With r2SCAN+rVV10, we obtain for Nd₃Te₄ [I4̄3d, cubic] a pressure coefficient dω/dp of the highest optical phonon of 3.5 cm-1/GPa, a Grüneisen parameter of the highest-frequency mode of 1.60, a minimum mode Grüneisen parameter for frequencies at or above 50 cm-1 of 1.0 and a bulk modulus of elasticity of 59 GPa.

Calculations on CdIn2SnAs4 [I-42m] with r2SCAN+rVV10 yield a pressure coefficient dω/dp of the highest optical phonon of 5.7 cm-1/GPa, a Grüneisen parameter of the highest-frequency mode of 1.45, a minimum mode Grüneisen parameter for frequencies at or above 50 cm-1 of -0.6 and a bulk modulus of elasticity of 59 GPa.

With DFT (r2SCAN), we obtain for FeCo₆Ga₅ [Cmmm, orthorhombic] a pressure coefficient dω/dp of the highest optical phonon of 3.3 cm-1/GPa, a Grüneisen parameter of the highest-frequency mode of 2.12, a minimum mode Grüneisen parameter for frequencies at or above 50 cm-1 of 1.4 and a bulk modulus of elasticity of 181 GPa.

Calculations on Zr₂FeNiSb₂ [R3m, rhombohedral] with DFT (r2SCAN) yield a pressure coefficient dω/dp of the highest optical phonon of 2.8 cm-1/GPa, a Grüneisen parameter of the highest-frequency mode of 1.45, a minimum mode Grüneisen parameter for frequencies at or above 50 cm-1 of 1.2 and a bulk modulus of elasticity of 139 GPa.

Calculations on Sr2ZnN2 [I4/mmm] with DFT (r2SCAN) yield a pressure coefficient dω/dp of the highest optical phonon of 6.0 cm-1/GPa, a Grüneisen parameter of the highest-frequency mode of 0.65, a minimum mode Grüneisen parameter for frequencies at or above 50 cm-1 of -0.1 and a bulk modulus of elasticity of 72 GPa.

When MgGeO3 (C2/c) is measured, the bulk modulus is 131 GPa (high-clinoenstatite, elastic wave velocity). With DFT (r2SCAN), we obtain for clinopyroxene MgGeO₃ a pressure coefficient dω/dp of the highest optical phonon of 4.7 cm-1/GPa, a Grüneisen parameter of the highest-frequency mode of 0.68, a minimum mode Grüneisen parameter for frequencies at or above 50 cm-1 of 0.04 and a bulk modulus of elasticity of 124 GPa.

When CeO2 (Fm-3m) is measured, the bulk modulus is 202 GPa (cubic fluorite, high-pressure powder XRD). With DFT (r2SCAN), we obtain for cubic CeO₂ a pressure coefficient dω/dp of the highest optical phonon of 3.5 cm-1/GPa, a Grüneisen parameter of the highest-frequency mode of 1.52, a minimum mode Grüneisen parameter for frequencies at or above 50 cm-1 of 1.52 and a bulk modulus of elasticity of 192 GPa.

With DFT (r2SCAN), we obtain for Gd₇LuO₁₂ [I2₁2₁2₁, orthorhombic] a pressure coefficient dω/dp of the highest optical phonon of 5.3 cm-1/GPa, a Grüneisen parameter of the highest-frequency mode of 1.32, a minimum mode Grüneisen parameter for frequencies at or above 50 cm-1 of -1.1 and a bulk modulus of elasticity of 144 GPa.

With DFT (r2SCAN), we obtain for ScFe4P2 [P42/mnm] a pressure coefficient dω/dp of the highest optical phonon of 4.0 cm-1/GPa, a Grüneisen parameter of the highest-frequency mode of 1.22 and a bulk modulus of elasticity of 129 GPa.

Experimentally, AlN (P63mc) has a bulk modulus of 210 GPa (wurtzite, 300 K, adiabatic, derived from single-crystal stiffnesses). With DFT (r2SCAN), we obtain for wurtzite AlN [P6₃mc, hexagonal] a pressure coefficient dω/dp of the highest optical phonon of 3.7 cm-1/GPa, a Grüneisen parameter of the highest-frequency mode of 1.05, a minimum mode Grüneisen parameter for frequencies at or above 50 cm-1 of 0.01 and a bulk modulus of elasticity of 210 GPa.

With DFT (r2SCAN), we obtain for V₄AlC₃ MAX phase a pressure coefficient dω/dp of the highest optical phonon of 3.4 cm-1/GPa, a Grüneisen parameter of the highest-frequency mode of 1.05, a minimum mode Grüneisen parameter for frequencies at or above 50 cm-1 of 1.0 and a bulk modulus of elasticity of 231 GPa.

Calculations on LuMoO₄ [C2/c, monoclinic] with r2SCAN+U yield a pressure coefficient dω/dp of the highest optical phonon of 3.8 cm-1/GPa, a Grüneisen parameter of the highest-frequency mode of 0.82, a minimum mode Grüneisen parameter for frequencies at or above 50 cm-1 of -0.8 and a bulk modulus of elasticity of 173 GPa.